ordered Ta<sub>0.875</sub>Nb<sub>0.125</sub>C (space group C2/m, no. 12) | DFT-PBE | min. optical phonon freq. at Γ (imag. as negative) 83.55 cm-1
ordered In<sub>0.5</sub>Ga<sub>0.25</sub>Al<sub>0.25</sub>Sb (space group P3m1, no. 156), (0001) plane strained biaxially by +2.4% | PET-MAD-S 1.6 (machine-learned potential) | min. optical phonon freq. at Γ (imag. as negative) 31.17 cm-1
ordered Ba<sub>0.5</sub>Sr<sub>0.5</sub>NbO<sub>3</sub> (space group P4/mmm, no. 123) | SevenNet-l3i5 (machine-learned potential) | min. optical phonon freq. at Γ (imag. as negative) 62.23 cm-1
W<sub>2</sub>Nb<sub>3</sub> (space group Fmmm, no. 69) | PET-MAD-S 1.6 (machine-learned potential) | min. optical phonon freq. at Γ (imag. as negative) 59.92 cm-1
Ba<sub>2</sub>ZrSnO<sub>6</sub> (space group P4/mmm, no. 123), (001) plane strained biaxially by -1.2% | DFT-PBEsol | min. optical phonon freq. at Γ (imag. as negative) 88.88 cm-1 | orientationally averaged electronic relative permittivity ε<sub>r</sub>,∞ 4.749 | orientationally averaged refractive index in the long-wavelength limit 2.179 | optical birefringence (extraordinary minus ordinary) 0.003
anatase TiO<sub>2</sub> (space group I4<sub>1</sub>/amd, no. 141), (001) plane strained biaxially by +1% | r2SCAN+D3(BJ) | min. optical phonon freq. at Γ (imag. as negative) 124.1 cm-1 | orientationally averaged electronic relative permittivity ε<sub>r</sub>,∞ 6.036 | orientationally averaged refractive index in the long-wavelength limit 2.457 | optical birefringence (extraordinary minus ordinary) -0.082 [measured: unstrained TiO2 (anatase, I41/amd): electronic permittivity = 6.25 (single crystal, from square of refractive index), refractive index = 2.49 (at 589 nm, bulk), size of the birefringence = 0.073 (at 589 nm, uniaxial negative)]
Rb<sub>2</sub>TiCl<sub>4</sub>Br<sub>2</sub> (space group Imm2, no. 44) | PET-OMAD-S (machine-learned potential) | min. optical phonon freq. at Γ (imag. as negative) 22.62 cm-1
anatase-type SnO2 (space group I41/amd), +3% uniaxial strain along [001] | DFT (LDA) | min. optical phonon freq. at Γ (imag. as negative) 146.5 cm-1 | orientationally averaged electronic relative permittivity ε<sub>r</sub>,∞ 4.138 [measured: unstrained SnO2 (P42/mnm): electronic permittivity = 4.05 (average over crystal directions)]
Tl2ZnBr4 (space group P21) | PET-OMat-S (machine-learned potential) | min. optical phonon freq. at Γ (imag. as negative) 20.52 cm-1
BN (space group P-6m2, no. 187) | optB88-vdW | min. optical phonon freq. at Γ (imag. as negative) 54.74 cm-1
BAl<sub>3</sub>P<sub>2</sub>As<sub>2</sub> (space group Pmm2, no. 25) | DFT-PBE | min. optical phonon freq. at Γ (imag. as negative) 83.49 cm-1
Cs2AgInCl6 double perovskite (space group Fm-3m), +2% uniaxial strain along [111] | DFT-PBEsol | min. optical phonon freq. at Γ (imag. as negative) 31.23 cm-1